First-principles data

[DFT (PBE)] LaScO3 (C2/m): calculated density = 5.356 g/cm^3, average nearest-neighbor distance ⟨dNN⟩ = 2.168 Å, unit-cell parameter a = 13.25 Å, cell parameter along the b axis = 3.801 Å, unit-cell parameter c = 6.317 Å, β (conventional cell) = 115.4 deg; vs experiment: LaScO3 (perovskite, Pnma): density = 5.786 g/cm³ (from unit-cell volume)
[SevenNet-0 (machine-learned potential)] rutile FeF2: volume = 12.8 Å^3/atom; vs experiment: volume = 12.16 Å³/atom (diffraction)